Li2IrWO6 (R-3) / PBE / calculated electronic band gap 0.00 eV
Rb4AgInH8 (Cmmm) / PET-OMAD-S (machine-learned potential) (remark: without LO-TO splitting) / highest Γ-point phonon frequency 1622 cm^-1
GaAl2PAs2 (P3m1), +0.5% uniaxial strain along [0001] / SevenNet-l3i5 (machine-learned potential) / volume per atom 22.6 A^3/atom
Hf2Si3C5 (R3m) / LDA / heat of formation 0.38 eV/atom
Hf2TiCN2 (I4mm) / PBEsol / heat of formation -1.65 eV/atom
InS (Pm-3m) / PET-MAD-S 1.6 (machine-learned potential) / volume per atom 20.6 A^3/atom; vs experiment: InS (Pnnm): volume 23.29 Å³/atom (diffraction)
ordered Mg0.25Cd0.25Zn0.5Te (Cm) / PBEsol / volume per atom 30.8 A^3/atom
B6P (R-3m), -0.5% uniaxial strain along [0001] / HSE06 / calculated electronic band gap 3.22 eV; vs experiment: unstrained B6P (R-3m): band gap 3.3 eV (300 K, indirect)
BaTiS3 (P3m1) / PBEsol / effective mass of electrons 0.79 m_e
ScGaS3 (P3m1), at 1 GPa / GW (G0W0 from PBEsol) / calculated electronic band gap 2.47 eV
ordered Ge0.75Si0.25O2 (R-3) / GW (G0W0 from PBE) / calculated electronic band gap 3.15 eV
K2NaGaP2 (Ibam), +1.5% uniaxial strain along [010] / HSE06@PBE / calculated electronic band gap 1.96 eV
AgCuZrS3 (Cmcm) / LDA (remark: doubtful: it includes the strain energy of another functional's geometry) / heat of formation -0.88 eV/atom
ordered PbS0.5Te0.5 (C2/m), -3% uniaxial strain along [001] / PET-OMat-S (machine-learned potential) / strain energy per atom 3.721 meV/atom / uniaxial stress (tension positive) -1.268 GPa
wurtzite ZnO, +1.5% uniaxial strain along [11-20] / Tersoff (force field) / wavenumber of the lowest-lying optical phonon at the Brillouin zone centre (negative if imaginary) 135.6 cm^-1
ordered PbHf0.5Zr0.5O3 (P4mm), -1% biaxial strain in the (100) plane / PBEsol / volume per atom 14.1 A^3/atom
Fe3Ge (Pm-3m) / PBE / wavenumber of the lowest-lying optical phonon at the Brillouin zone centre (negative if imaginary) 165.2 cm^-1
ordered Sn1.5GeSi0.5N4 (C2/m), -1% uniaxial strain along [001] / PBEsol / volume per atom 11.2 A^3/atom
kappa-Al2O3, +2% biaxial strain in the (001) plane / HSE06 / calculated electronic band gap 6.60 eV; vs experiment: unstrained Al2O3 (phase not stated): band gap 8.8 eV (approximate)
CaZn3Mn4O12 (Im-3) / PBE+U / volume per atom 10.1 A^3/atom
Pb3HgTe4 (R3m) / rev-vdW-DF2 / heat of formation -0.11 eV/atom
NaInOS (Pmm2) / PBE / calculated Eg^dir 0.370 eV
defect chalcopyrite MnGa2S4 / PBEsol / heat of formation -0.64 eV/atom
BiNb2SbS4 (P-3m1), on the lattice of BiNb2AsS4 / SCAN / calculated electronic band gap 0.00 eV
B20 CoGe (P213) / LDA / total-energy difference E − E_C2/m 10.34 meV/atom
Rb2IrF6 (P-3m1) / PBE / heat of formation -2.19 eV/atom
Ca2CoAg (P4/mmm), +1% biaxial strain in the (001) plane / PBEsol / volume per atom 21.5 A^3/atom
GaGe (P63mc), on the lattice of SnGe / PBEsol / mean distance to the closest neighbouring atom 2.606 Å / mean distance between the gallium site and the 4 closest atoms 2.644 Å
Hf3VC2N2 (P3m1) / PET-OMAD-S (machine-learned potential) / C44 49.45 GPa / Poisson's ratio (Voigt–Reuss–Hill average) 0.306 / vL (polycrystal) 5.673 km s⁻¹ / shear sound speed (polycrystalline) 2.998 km s⁻¹ / elastic Debye temperature θD 443.9 K
ordered WS1.75Se0.25 (P3m1), at 2 GPa / HSE06@PBE / calculated Eg^dir 1.982 eV
SiO2 (P6_222), +1% uniaxial strain along [0001], other dimensions held / PBE+D3 / effective mass of electrons 0.52 m_e; vs experiment: SiO2 (amorphous): electron mass 0.5 m_e (film, tunnelling effective mass, thermally grown thin oxide, Fowler-Nordheim tunnelling)
MnFeNi6 (P4/mmm), +1% biaxial strain in the (001) plane / PBE / perpendicular strain ε⊥ along the (001) normal -1.123 %